First-principles data

Compound & Symmetry & Case & Theory & Remark & Calculated E_gap [eV] & measured \\
\hline
Hf-Ir-Au-Al compound Hf3IrAu2Al3 & P-62m & (10-10) surface plane, film thickness 5.8 Å & HSE06 & - & 0.0 & - \\
Y-Lu-Ru-Ni compound Y5LuRu4Ni2 & I4/mmm & - & HISS & - & 0.0 & - \\
NaIBr3 & P-1 & (001) surface plane, film thickness 16.1 Å & HSE06 & - & 2.7 & - \\
LiAgAl2S4 & I-4 & - & DD-r2SCANH & - & 4.7 & - \\
InGa4As5 & Cm & (010) surface, 6.1 Å film & HSE06 & - & 0.9 & Ga0.8In0.2As (alloy, F-43m): band gap = 1.13 eV (film, 300 K, direct; epitaxial single crystal on (100) GaAs, n = 1e17-1e18 cm-3, electroreflectance) \\
Sr4SSe3 & P2/c & (010) surface, 8.7 Å film & HSE06 & - & 2.8 & - \\
Bi3InSe6 & Cmc21 & - & HSE06 & - & 1.4 & Bi1.5In0.5Se3 (alloy, R-3m): band gap = 0.6 eV (film, optical) \\
Sr3CaS4 & Cmmm & - & HSE06 & - & 3.4 & - \\
Ir2PtAl3 & P4/mmm & - & PBEsol & - & 0.0 & - \\
ThSe2Cl2 & C2/m & isolated sheet, 2 layers thick & HSE12 & - & 2.7 & - \\
Mg4ZnSe5 & I-4m2 & (100) surface, 4.1 Å film & HSE06 & - & 3.9 & - \\
Co2Si3 (cobalt silicide) & P-3m1 & (0001) surface plane, film thickness 13.9 Å & HLE17 & - & 0.0 & - \\
Mg-W-Rh compound MgWRh2 & P4/mmm & - & HISS & - & 0.0 & - \\
Ag2TeI4 & I4/m & (100) surface plane, film thickness 4.0 Å & HSE06 & - & 0.0 & - \\
CoI3 (cobalt iodide) & R-3 & - & HSE06 & - & 1.7 & - \\
La3BiTe2 (lanthanum bismuth telluride) & C2/m & - & HISS & - & 0.0 & - \\
ScPtNiGa & P63mc & (11-20) surface, 10.4 Å film & HSEsol & - & 0.0 & - \\
RbBiF6 (rubidium bismuth fluoride) & R-3 & (11-20) surface plane, film thickness 11.7 Å & HSE06 & - & 5.3 & - \\
V2MoAu & - & (100) film, about 9 Å thick (on the ordered crystal's own axes), with Ag for the outermost Au & r2SCAN & doubtful & 0.0 & - \\
Nb2Mo & I4/mmm & (001) surface, 14.6 Å film & SG4 & - & 0.0 & - \\
In4GeS3 & Pmmn & (100) surface plane, film thickness 11.1 Å & HISS & - & 0.0 & - \\
Ti4NbVSi4 (titanium niobium vanadium silicide) & P4/m & - & revTPSS & - & 0.0 & - \\
MgZn3C4N8 & R-3m & - & evGW0@r2SCAN & - & 4.3 & - \\
Zr3Hf2TiGe2P & Amm2 & - & LDA & - & 0.0 & - \\
Au-Cu-Ga compound Au4CuGa2 & Pbam & (010) surface plane, film thickness 12.0 Å & PBEsol & - & 0.0 & - \\
Hf-Ru compound Hf2Ru & P4/mmm & (101) surface plane, film thickness 12.3 Å & HSEsol & - & 0.0 & - \\
HfTi3C2N2 & P4mm & (110) surface plane, film thickness 4.4 Å & HISS & - & 0.0 & - \\
K4ZnSb2 (potassium zinc antimonide) & R-3m & (11-20) surface plane, film thickness 11.9 Å & HSE12 & - & 1.3 & - \\
Ir-Zn compound Ir3Zn7 & C2/m & (100) surface plane, film thickness 20.0 Å & HSE06 & - & 0.0 & - \\
HgZn4S2Te3 & R3m & (11-20) surface plane, film thickness 8.3 Å & LDA & - & 1.6 & - \\
TlHfS2Cl & P21/m & (100) surface, 16.0 Å film & HSE06 & - & 2.5 & - \\
Cu2O (copper oxide) & P43212 & - & r2SCAN+D3(BJ)-ATM & doubtful: the gap is so narrow that the bands may be crossed or inverted & 0.1 & Cu2O (cuprite, Pn-3m): band gap = 2.17 eV (single crystal, 1.2 K, optical absorption) \\